DFT (PBE) run on Ru2Ir (No. 12) finished: formation enthalpy = -0.04 eV/atom
r2SCAN+rVV10 run on WReS3Te (No. 11), ultrathin sheet, 1L nanosheet finished: formation enthalpy = -0.45 eV/atom
DFT (PBE) run on Li4TaNb3O12 (R3) (remark: doubtful: it includes the strain energy of another functional's geometry) finished: formation enthalpy = -2.61 eV/atom
r2SCAN+rVV10 run on BaSn5 (P6/mmm) (remark: doubtful: it includes the strain energy of another functional's geometry) finished: formation enthalpy = -0.33 eV/atom
DFT (PBEsol) run on BaSrCaReS6 (No. 82) finished: formation enthalpy = -1.24 eV/atom
DFT (PBEsol) run on ZrTiSi2 (P21/m) finished: formation enthalpy = -0.91 eV/atom
DFT (r2SCAN) run on Ga6AsP2Sb3 (No. 157) finished: formation enthalpy = -0.28 eV/atom
RPBE run on NaAlGe (No. 129) (remark: doubtful: it includes the strain energy of another functional's geometry) finished: formation enthalpy = -0.19 eV/atom
DFT (LDA) run on niobium diselenide (No. 194), ultrathin sheet, 1L nanosheet (remark: doubtful: it includes the strain energy of another functional's geometry) finished: formation enthalpy = -0.82 eV/atom
SevenNet-l3i5 (machine-learned potential) run on W2Ni3Si (P63/mmc) finished: formation enthalpy = -0.32 eV/atom
MACE-MPA-0 (machine-learned potential) run on ferroelectric LN (No. 161) finished: formation enthalpy = -2.64 eV/atom; vs expt.: formation enthalpy -1342 kJ/mol (rhombohedral, powder, 298 K, oxide melt solution calorimetry with thermochemical cycle)
PET-MAD-S 1.6+D3(BJ) (machine-learned potential) run on HfSnGeSi3N8 (No. 6) finished: formation enthalpy = -0.83 eV/atom
DFT (PBEsol) run on Ta2VSi6 (No. 21) finished: formation enthalpy = -0.57 eV/atom
DFT (PBEsol) run on InGa2AlSb3As (No. 8) (remark: doubtful: it includes the strain energy of another functional's geometry) finished: formation enthalpy = -0.11 eV/atom
DFT (PBE) run on Cs3V2CrF12 (No. 38) (remark: doubtful: it includes the strain energy of another functional's geometry) finished: formation enthalpy = -3.10 eV/atom
rVV10 run on PbGeSi6C6Sn2 (No. 6) finished: formation enthalpy = 0.30 eV/atom
PET-OMAD-S+D3(BJ) (machine-learned potential) run on LaYCl6 (P-6) finished: formation enthalpy = -2.27 eV/atom
r2SCAN+rVV10 run on GeBiSbTe4 (R3m), sheet, 1 layer finished: formation enthalpy = -0.11 eV/atom
PBE+D3 run on ordered CdSe0.5Te0.5 (No. 160) (remark: doubtful: it includes the strain energy of another functional's geometry) finished: formation enthalpy = -0.51 eV/atom
vdW-DF run on TiSnS4 (P2/m), sheet, 1 layer finished: formation enthalpy = -0.89 eV/atom
r2SCAN+rVV10 run on Heusler LiPd2Ge (remark: doubtful: it includes the strain energy of another functional's geometry) finished: formation enthalpy = -0.59 eV/atom
DFT (PBE) run on TaNb2C3 (No. 71) finished: formation enthalpy = -0.65 eV/atom
DFT (LDA) run on BaAgNiP2 (No. 119) (remark: doubtful: it includes the strain energy of another functional's geometry) finished: formation enthalpy = -0.51 eV/atom
DFT (PBEsol) run on CoNiB2 (Amm2) finished: formation enthalpy = -0.38 eV/atom
DFT (PBE) run on SiGeN2O (No. 4) (remark: doubtful: it includes the strain energy of another functional's geometry) finished: formation enthalpy = -1.04 eV/atom
SCAN run on InGaS3 (R3c) (remark: doubtful: it includes the strain energy of another functional's geometry) finished: formation enthalpy = -0.63 eV/atom
DFT (LDA) run on BiSbSTe2, ultrathin sheet (remark: doubtful: it includes the strain energy of another functional's geometry) finished: formation enthalpy = -0.19 eV/atom
DFT (LDA) run on Cs3BiAs2F18 (No. 147) finished: formation enthalpy = -2.56 eV/atom
revPBE+D3(BJ) run on InC (P63/mmc) (remark: doubtful: it includes the strain energy of another functional's geometry) finished: formation enthalpy = 1.42 eV/atom
PET-OMat-S (machine-learned potential) run on LaNiZn (No. 189) finished: formation enthalpy = -0.41 eV/atom
DFT (PBEsol) run on Hf3SnSe2S6 (No. 12) (remark: doubtful: it includes the strain energy of another functional's geometry) finished: formation enthalpy = -1.21 eV/atom
DFT (PBEsol) run on BaFe2Al9 (P6/mmm) finished: formation enthalpy = -0.34 eV/atom